formula; symmetry; system; method; remark; result; experiment
In3Ga2P2Sb3; No. 5; -; PBE0; -; "calculated widest DOS gap near the Fermi level EF 1.396 eV; calculated E_gap (HOMO-LUMO) 1.396 eV"; -
Pb3Sn3Se2Te4; No. 2; neutral selenium on the tin site (SeSn) (site 2 of 2), supercell size: 36 atoms; HSE06; -; "calculated widest DOS gap near the Fermi level EF 0.492 eV; calculated E_gap (HOMO-LUMO) 0.492 eV"; -
KFeCr2O8; No. 12; -; HSE06; not the ground state; "calculated widest DOS gap near the Fermi level EF 2.891 eV; calculated E_gap (HOMO-LUMO) 2.891 eV; highest spin moment of any atom 4.175 μ_B"; -
Ti3Si5C8; No. 8; germanium at the silicon position (GeSi) (site 5 of 5), 1 out of 10; HSE06; -; "calculated widest DOS gap near the Fermi level EF 2.091 eV; calculated E_gap (HOMO-LUMO) 2.091 eV"; -
Na3Ca2BiO6; No. 70; neutral interstitial calcium (Ca_i), supercell size: 24 atoms; mBJ; -; "calculated widest DOS gap near the Fermi level EF 2.862 eV; calculated E_gap (HOMO-LUMO) 1.318 eV"; -
Mo4S2Se5Te; Pm; -; HSE06+D3(BJ); -; "calculated widest DOS gap near the Fermi level EF 1.178 eV; calculated E_gap (HOMO-LUMO) 1.178 eV"; -
perovskite LaVO3; No. 62; -; HSE06; not the ground state; "calculated widest DOS gap near the Fermi level EF 2.423 eV; calculated E_gap (HOMO-LUMO) 2.423 eV; highest spin moment of any atom 1.624 μ_B"; optical gap 1.0 eV (indirect absorption edge, approximate), ordered moment 1.3 μB (distorted perovskite, for V, neutron scattering)
KBiS2; P-3m1; neutral K vacancy, 36-atom cell; HSE06; -; "calculated widest DOS gap near the Fermi level EF 1.873 eV; calculated E_gap (HOMO-LUMO) 0.000 eV"; undoped KBiS2 (R-3m): band gap 1.55 eV (powder, diffuse reflectance)
SnGe6Si; No. 8; neutral germanium vacancy defect (VGe) (site 6 of 6), supercell size: 32 atoms; B1WC; -; "calculated widest DOS gap near the Fermi level EF 0.551 eV; calculated E_gap (HOMO-LUMO) 0.551 eV"; -
SrScPO; No. 26; sulfur at the oxygen position (SO), 1 out of 8; HSE06; -; "calculated widest DOS gap near the Fermi level EF 2.025 eV; calculated E_gap (HOMO-LUMO) 2.025 eV"; -
SnSb2Te4; No. 166; molybdenum at the antimony position (MoSb), 1 out of 8; r2SCANh; -; "calculated widest DOS gap near the Fermi level EF 0.596 eV; calculated E_gap (HOMO-LUMO) 0.596 eV; net spin magnetisation per cell 3 μ_B; highest spin moment of any atom 2.488 μ_B"; -
TaVO5; No. 62; germanium at the oxygen position (Ge_O) (site 3 of 4), 1 out of 20; HSE06; -; "calculated widest DOS gap near the Fermi level EF 1.486 eV; calculated E_gap (HOMO-LUMO) 1.486 eV; net spin magnetisation per cell 2 μ_B"; -
Pb3O4; No. 135; phosphorus at the lead position (PPb) (6-fold site), 1 out of 12; r2SCAN; -; "calculated widest DOS gap near the Fermi level EF 0.524 eV; calculated E_gap (HOMO-LUMO) 0.000 eV"; undoped Pb3O4 (red lead, P42/mbc): band gap 2.25 eV
Cd2SeTe; No. 8; zinc at the cadmium position (ZnCd) (site 3 of 4), 1 out of 16; HSE06; -; "calculated widest DOS gap near the Fermi level EF 1.317 eV; calculated E_gap (HOMO-LUMO) 1.317 eV"; -
LiAgBi2Se4; No. 10; neutral bismuth vacancy defect (VBi) (site 2 of 2), supercell size: 32 atoms; HSE06; -; "calculated widest DOS gap near the Fermi level EF 0.814 eV; calculated E_gap (HOMO-LUMO) 0.000 eV"; -
wurtzite CdSe; P63mc; Zn substituting for Cd, 1 in 18; HSE06; -; "calculated widest DOS gap near the Fermi level EF 1.595 eV; calculated E_gap (HOMO-LUMO) 1.595 eV"; undoped CdSe (hexagonal, P63mc): band gap 1.74 eV
Zn4AuP7; P1; middle pair; HSE06; -; "calculated widest DOS gap near the Fermi level EF 0.438 eV; calculated E_gap (HOMO-LUMO) 0.438 eV"; -
CoVO4; No. 12; -; HSE06; -; "calculated widest DOS gap near the Fermi level EF 3.444 eV; calculated E_gap (HOMO-LUMO) 3.444 eV"; -
Rb2Cu2TiS4; No. 132; -; r2SCANh; -; "calculated widest DOS gap near the Fermi level EF 2.493 eV; calculated E_gap (HOMO-LUMO) 2.493 eV"; optical gap 2.19 eV (at an unstated temperature, from optical measurements)
In7GaP6As2; No. 6; neutral arsenic on the phosphorus site (AsP) (site 1 of 6), supercell size: 32 atoms; HISS; -; "calculated widest DOS gap near the Fermi level EF 1.461 eV; calculated E_gap (HOMO-LUMO) 1.461 eV"; -
Ga8Te3Se5; -; As substituting for Se (site 1 of 5) in a sheet, 6.67% As; HISS; -; "calculated widest DOS gap near the Fermi level EF 1.420 eV; calculated E_gap (HOMO-LUMO) 1.128 eV; net spin magnetisation per cell 1 μ_B; highest spin moment of any atom 0.359 μ_B"; -
Ba2CaAl2P4; No. 12; strontium at the barium position (SrBa), 8.33% Sr doping; HSE06; -; "calculated widest DOS gap near the Fermi level EF 1.045 eV; calculated E_gap (HOMO-LUMO) 1.045 eV"; -
Ca2GaGeAs; P21/m; P substituting for Ge, 1 in 6; HSE06; -; "calculated widest DOS gap near the Fermi level EF 0.271 eV; calculated E_gap (HOMO-LUMO) 0.000 eV"; -
Sc4In2AlN7; No. 12; lead at the scandium position (PbSc) (site 2 of 2), 1 out of 8; HSE06; -; "calculated widest DOS gap near the Fermi level EF 1.247 eV; calculated E_gap (HOMO-LUMO) 0.000 eV"; -